Computed values

Crystal, Symmetry, Case, Functional, Remark, Result, experiment
Ti6VSiC4, P-6m2, -, SCAN, -, total magnetic moment per atom 0.10 μB/atom, -
beta-GaSe, #194, -, GW (G₀W₀@PBE), -, theoretical lowest direct band-gap energy E_dir 1.703 eV, "smallest direct gap 1.97 eV (powder, diffuse reflectance)"
zinc-blende NiO, -, -, DFT (PBE), -, total magnetic moment per atom 0.91 μB/atom, -
GeBi₃SbSe₇, #156, -, rVV10, -, lowest zone-center optical phonon frequency (negative if imaginary) -26.52 cm⁻¹, -
GaAl2BP4, Cm, -, SevenNet-l3i5 (machine-learned potential), -, V/N 18.0 Å³/atom, -
tungsten selenide WSe₂, -, 2D form, revPBE, without LO-TO splitting, highest Γ-point phonon frequency 297 cm⁻¹, -
Fe2CoPd2, I4mm, -, PET-OMat-S (machine-learned potential), -, lowest zone-center optical phonon frequency (negative if imaginary) 101.8 cm⁻¹, -
LaTi2ScO6, Cm, -, SevenNet-l3i5 (machine-learned potential), -, lowest zone-center optical phonon frequency (negative if imaginary) -80.69 cm⁻¹, -
t-HfO₂, -, "+2% biaxial strain in the (001) plane, other dimensions held", DFT (PBE), -, mean NN distance 2.081 Å; shortest O–neighbor distance in the first coordination shell 2.081 Å; longest O–X distance (X = first-shell neighbor) 2.081 Å, -
In3PAsSb, Imm2, +0.75% biaxial strain in the (001) plane, AM05, -, V/N 29.7 Å³/atom, -
Mn₂PI, #8, -, DFT (PBEsol), doubtful: it includes the strain energy of another functional's geometry, formation enthalpy -0.17 eV/atom, -
Cd2V3O8, C2/m, -, PBE+U, -, lattice parameter a 11.07 Å; unit cell dimension b 6.192 Å; cell length c 4.994 Å; β (conventional cell) 109.9 deg, -
In₆P₅As, #21, -1.6% biaxial strain in the (001) plane, DFT (PBE), -, longest In–X distance (X = first-shell neighbor) 2.637 Å; ε⊥ (normal to the (001) plane) 1.672 %, -
hafnium vanadium selenide HfVSe₄, #164, -2% biaxial strain in the (0001) plane, PBE+D3(BJ), -, lattice parameter a 3.486 Å; cell length c 23.84 Å; density 7.218 g cm⁻³; mean NN distance 2.567 Å; shortest Hf–neighbor distance in the first coordination shell 2.626 Å; longest Hf–X distance (X = first-shell neighbor) 2.628 Å, -
ordered In₀.₆Ga₀.₄P, #160, -, GFN1-xTB (tight binding), -, lowest zone-center optical phonon frequency (negative if imaginary) 37.11 cm⁻¹, -
ordered Hf₀.₅Ti₀.₅Si₂, #38, +1.2% uniaxial strain along [100], DFT (PBEsol), -, "DOS near EF (about ±0.2 eV) 0.234 states/eV per atom; E(ε) − E(0) 1.577 meV per atom; σ (uniaxial, tension positive) 3.036 GPa", -
barium scandium tantalum oxide Ba₂ScTaO₆, #123, -1.2% biaxial strain in the (001) plane, DFT (PBEsol), doubtful, "orientationally averaged electronic relative permittivity εr,∞ 5.118; n_avg (long-wavelength limit, mean over directions) 2.262", -
TaGeSi, #107, -, PET-OMat-S (machine-learned potential), -, V/N 15.6 Å³/atom, -
NbTaSe₂S₂I₄, -, "2D form, +1.5% uniaxial strain in its plane, at right angles to a shortest lattice vector", DFT-LDA, -, electron affinity χ 3.96 eV, -
tetragonal MgF₂, -, -, DFT-LDA, without LO-TO splitting, highest Γ-point phonon frequency 522 cm⁻¹, highest zone-centre phonon 515 cm⁻¹ (polarized Raman scattering at room temperature)
delta-MoN, P63mc, "+1.6% biaxial strain in the (0001) plane, other dimensions held", DFT (r2SCAN), doubtful, E(ε) − E(0) 11.29 meV per atom, -
AlGa₂As₂Sb, #119, -, GW (G₀W₀@PBE), -, theoretical lowest direct band-gap energy E_dir 0.855 eV, -
intermetallic Ru₃Ir₂Co, #164, +0.75% uniaxial strain along [0001], DFT (PBE), -, DOS near EF (about ±0.2 eV) 1.063 states/eV per atom; spin polarisation near the Fermi level -8.54 %; maximum spin magnetic moment on a single atom 1.321 Bohr magnetons, -
theta-Ga₂Cu, #123, -1.5% biaxial strain in the (001) plane, DFT (PBEsol), without LO-TO splitting, highest Γ-point phonon frequency 244 cm⁻¹, -